Within r2SCAN+rVV10, a sheet of Sn3Se5S (+1% biaxial strain in its plane) is found to have a theoretical smallest direct gap of 1.527 eV.
Within HSEsol, w-boron nitride [P6₃mc] (biaxial ε∥ = +1%, (0001) plane) is found to have a theoretical smallest direct gap of 9.670 eV. Experimentally, BN (hexagonal layered, P63/mmc) has a smallest direct gap of 6.36 eV (film, 300 K, photocurrent excitation spectroscopy).
Within DFT-PBE, cubic HfO2 [Fm-3m] is found to have a theoretical smallest direct gap of 3.850 eV. In the lab, HfO2 (phase not stated) shows a smallest direct gap of 5.9 eV.
GaInN2 [P3m1] was studied in DFT-PBE, where its theoretical smallest direct gap equals 0.163 eV. Measurements on In0.5Ga0.5N (alloy, wurtzite, P63mc) find a band gap of 1.75 eV (film, 295 K, optical absorption).